Calculated properties

[revPBE] ordered TiSi0.75Ge0.25 (P2/m): DOS within ~0.2 eV of EF = 0.555 states/eV per atom
[r²SCAN] HfReS2Se2 (P-6m2) (remark: doubtful: it includes the strain energy of another functional's geometry): E_form = -0.75 eV atom⁻¹
[PBE] Sc2Co3Si (P63/mmc): atomic volume = 13.6 A^3/atom; vs experiment: volume 13.96 Å³/atom (diffraction)
[PBE] LiAuO (Fddd), at 15 gigapascals: atomic volume = 11.4 A^3/atom
[PBE] NiV2 (Fm-3m): DOS within ~0.2 eV of EF = 1.943 states/eV per atom, average Fermi velocity = 2.312 10⁵ m/s
[PBEsol] CuPt-ordered Ga0.5Al0.5As, ε_[0001] = -1.5%, uniaxial (remark: without LO-TO splitting): highest phonon wavenumber at q = 0 (without LO–TO splitting) = 365 1/cm
[PBEsol] Li2PdO2 (Immm), ε_[010] = -1.5%, uniaxial: longest Li–X distance (X = first-shell neighbor) = 2.045 Å, mean lateral strain ε_lat = 0.295 %
[HSE06+D3(BJ)] Ag3Cu5O4 (Cm): computed energy band gap = 1.42 eV